Benchmark for Tb6Br7 (C2/m)

### Volume
| source | value | notes |
|---|---|---|
| r2SCAN+rVV10 | 29.5 Å³/atom | calculated |
| expt. | 29.15 Å³/atom | diffraction |